Computed values

[hybrid DFT (HSE06)] stannite-type Cu2ZnGeTe4, +2.25% [001]/[100] shear strain: calculated bandgap = 0.3 eV
[DFT (PBEsol)] HfZrTa2NbC5 (space group Imm2), +1.5% (001) biaxial strain: atomic volume = 12 Å3/atom
[DFT (PBEsol)] Np2Te5 (space group P4_2/nmc): atomic volume = 28 Å3/atom
[PBEsol+U] TbNiC2 (space group Amm2): magnetization M = 1.5 μB/atom
[rev-vdW-DF2] VW3S4Te4 (space group Pm): electronic DOS in a window of about ±0.4 eV centered on the Fermi energy = 0.331 states/eV per atom
[MS2] Cd2Bi2O7 (space group C2/m): optical absorption threshold at 10 per micron = 1.569 eV, 589 nm reflectivity = 26.36 %, 589 nm refractive index = 2.560, extinction coefficient at 589 nm = 1.110, 193 nm refractive index = 1.824, extinction coefficient at 193 nm = 0.826
[PET-OMat-S (machine-learned potential)] Mg2RhAl (space group P6_3/mmc): lowest zone-center optical phonon frequency (negative if imaginary) = 94.82 1/cm
[optB88-vdW] rock-salt tantalum monocarbide: atomic volume = 11 Å3/atom; vs expt.: volume = 11.04 Å³/atom (diffraction)
[RPA@r2SCAN] NaScTe2 (space group R-3m) (remark: doubtful: it includes the strain energy of another functional's geometry): formation enthalpy = -1.4 eV/atom
[rVV10] C10H20MgO12 (space group P-1), at 1.5 GPa (remark: doubtful): directionally averaged hole effective mass (harmonic mean) = 3.800 m0
[DFT (r2SCAN)] TaCu5 (space group P-62m), +3% uniaxial strain along [0001]: electronic DOS in a window of about ±0.2 eV centered on the Fermi energy = 0.358 states/eV per atom, energy relative to the unstrained structure = 7.937 meV atom⁻¹, axial stress under uniaxial loading (tensile positive) = 6.950 GPa
[rev-vdW-DF2] HfTiZr4Si4 (space group P4/m): electronic DOS in a window of about ±0.2 eV centered on the Fermi energy = 0.892 states/eV per atom
[HSE12s] HfZrTa4Mo2C6 (space group Pm), +0.75% (010) biaxial strain: calculated bandgap = 0.0 eV
[DFT (PBEsol)] Sr2Pt2SiGe5 (space group Amm2): formation enthalpy = -0.7 eV/atom
[DFT (PBEsol)] Be2Zn5S7 (space group R3m), under biaxial strain of +3% in the (0001) plane, other dimensions fixed: calculated direct band gap = 2.332 eV
[DFT (LDA)] Mo3VSe4Te4 (space group Pm): electronic DOS in a window of about ±0.4 eV centered on the Fermi energy = 0.381 states/eV per atom